Computed values

F6K2NaW in Fm-3m | rSCAN | electronic density of states near the Fermi level (within about 0.2 eV): 1.645 states/eV per atom
ordered Ge0.75Si0.25O2 in C2, (010) in-plane biaxial strain of +1.6%, no out-of-plane cell relaxation | HSE06@PBE | computed Eg^dir: 5.467 eV
MnFe2Ni9 in P-3m1, +3% uniaxial strain along [11-20] | GGA-PBEsol | average volume per atom: 11 Å³/atom
ordered CdS0.75Se0.25 in C2/m, -1% isotropic strain within the (001) plane | r²SCAN | computed energy band gap: 0.3 eV
InGaS2 in P-6m2, at 1.5 GPa | PBE+D3(BJ) | a: 3.695 Å | c-axis lattice parameter: 15.48 Å | density ρ: 4.511 g/cm^3 | ⟨dNN⟩: 2.428 Å | minimum distance from S to its nearest neighbors: 2.367 Å | distance from sulfur to the furthest atom in its first coordination sphere: 2.489 Å
Na3OCl in Pm-3m, +1% biaxial strain in the (111) plane | GGA-PBEsol | average electron effective mass: 0.35 m₀
Hf3AlN in Cmcm, +2.25% biaxial strain in the (001) plane | PET-OMat-S (machine-learned potential) | average volume per atom: 17 Å³/atom
Ba2CuCrF8 in Fmmm, +1.5% biaxial strain in the (100) plane | PET-OMat-S (machine-learned potential) | average volume per atom: 18 Å³/atom
antimonselite (antimony triselenide), +2% isotropic strain within the (100) plane | PBE+D3(BJ) | harmonic mean of the directional hole effective masses: 0.470 m₀ | total energy per atom referenced to zero strain: 5.043 meV per atom | half-trace of the in-plane stress tensor (compression negative): 1.518 GPa
CuHf3 in Pm-3m | GGA-PBEsol | electronic density of states near the Fermi level (within about 0.2 eV): 1.284 states/eV per atom | average band velocity magnitude at EF: 2.569 10⁵ m/s
Ba2NiO6Te in R-3m | PBE+U | E_form: -2.3 eV/atom
ordered ZnSe0.5Te0.5 in P-4m2, +1% isotropic strain within the (100) plane | GGA-PBEsol | total energy per atom referenced to zero strain: 1.245 meV per atom | half-trace of the in-plane stress tensor (compression negative): 1.068 GPa
BiSbSe4Sn, free-standing 2D crystal | PET-MAD-S 1.6 (machine-learned potential) (remark: without LO-TO splitting) | maximum zone-center phonon frequency (no LO-TO splitting): 191 cm⁻¹
rock-salt cadmium oxide, ε_[110] = +1.6%, uniaxial | PET-OMat-S (machine-learned potential) (remark: without LO-TO splitting) | maximum zone-center phonon frequency (no LO-TO splitting): 248 cm⁻¹; vs lab value: unstrained CdO (rocksalt, Fm-3m): highest zone-centre phonon 262 cm⁻¹ (infrared measurements)
GeHf2O6 in P-3m1 | GGA-PBE | computed energy band gap: 2.2 eV
ferroelectric LiNbO3 in R3c | GGA-PBEsol (remark: doubtful: it includes the strain energy of another functional's geometry) | E_form: -2.6 eV/atom; vs lab value: formation enthalpy -1365.2 kJ/mol (hexagonal, 298 K)
TaMo in Pm-3m | GGA-PBE | E_form: -0.2 eV/atom
silica in Cmcm, +1% isotropic strain within the (100) plane | r²SCAN (remark: doubtful) | harmonic mean of the directional hole effective masses: 1.814 m₀
GeO8TiZr2 in P-4m2, at the lattice parameters of HfZr2TiO8 | r²SCAN | harmonic mean of the directional hole effective masses: 1.858 m₀
MgSnO2 in P4/nmm | rev-vdW-DF2 | a: 3.941 Å | c-axis lattice parameter: 8.966 Å | density ρ: 4.173 g/cm^3 | ⟨dNN⟩: 2.125 Å
copper dialuminide in I4/mmm, (001) in-plane biaxial strain of +2.4%, no out-of-plane cell relaxation | MACE-MPA-0 (machine-learned potential) | total energy per atom referenced to zero strain: 9.987 meV per atom | half-trace of the in-plane stress tensor (compression negative): 4.310 GPa
Ag5LiF6 in P-3m1 | SevenNet-0 (machine-learned potential) | E_form: -1.3 eV/atom
Al3AsNP in P3m1, uniaxially strained by +2.4% along [0001], zero transverse strain | GGA-PBEsol (remark: doubtful: the k-mesh, or the interpolation on it, may be too coarse) | ⟨dNN⟩: 2.162 Å | minimum distance from P to its nearest neighbors: 2.307 Å | distance from phosphorus to the furthest atom in its first coordination sphere: 2.392 Å
O6Pb2SnTi in Pmm2 | GGA-PBE (remark: without LO-TO splitting) | maximum zone-center phonon frequency (no LO-TO splitting): 772 cm⁻¹
ordered In0.5Ga0.5As in P-4m2, at the lattice parameters of InGaP2 | PBE0 | computed Eg^dir: 1.845 eV; vs lab value: unstrained In0.5Ga0.5As (alloy, F-43m): band gap 0.75 eV
ordered Hf0.75Ti0.25N in R-3m | GGA-PBE | average volume per atom: 11 Å³/atom
rhombohedral antimony in R-3m, +4.5% [0001]/[1-100] shear strain | PBEsol+D3 (remark: doubtful: the k-mesh, or the interpolation on it, may be too coarse) | electronic density of states near the Fermi level (within about 0.2 eV): 0.110 states/eV per atom
ordered In0.25Ga0.25Al0.5N in P-42m, at 7.5 GPa | GGA-PBE | ΔV/V0: -4.001 %
HfO8Si2Sn in Pmmm, at the lattice parameters of SnGeSi2O8 | HSE06@PBE | computed Eg^dir: 3.930 eV
La2NiSiTe6 in P4/mmm | HSEsol | computed energy band gap: 0.0 eV
LiCuO in I4/mmm | WC | harmonic mean of the directional hole effective masses: 3.134 m₀
NbO9Sr3Ti2 in P4/mmm | SevenNet-l3i5 (machine-learned potential) | lowest optical-branch frequency at the BZ center (negative for an imaginary mode): 66.72 cm⁻¹